DFT results

According to DFT (r2SCAN), a 2D sheet of CoSBr has an E_vac − E_CBM of 5.9 eV.
According to PBE0@PBE, the (10-10) surface plane of wurtzite ZnO (film thickness 11.4 Å) has an E_vac − E_CBM of 4.5 eV. Experiment gives it an electron affinity of 4.6 eV ((10-10) face).
At the HSE06@PBE level, the (11-20) surface plane of CuPt-ordered GaAlAs2 (film thickness 6.0 Å) shows an E_vac − E_CBM of 4.7 eV.
At the DFT (PBE) level, the (100) surface of In2AlNAs2 in Imm2 (3.8 Å film) shows an E_vac − E_CBM of 4.2 eV.
According to DFT-LDA, the (110) surface plane of B1 BaS (film thickness 8.9 Å) has an E_vac − E_CBM of 2.2 eV. In the lab, BaS (cubic, Fm-3m) shows an electron affinity of 0.84 eV (800 K).
According to WC, a 2D sheet of GeCrTe3 in R-3 (1L) has an E_vac − E_CBM of 4.4 eV.
At the DFT-LDA level, the (11-20) surface plane of Si2GeSn in R3m (8.2 Å film with H-terminated surfaces) shows an E_vac − E_CBM of 3.6 eV.
According to DFT (PBE), a 2D sheet of ZrHf3SeS7 has an E_vac − E_CBM of 5.1 eV.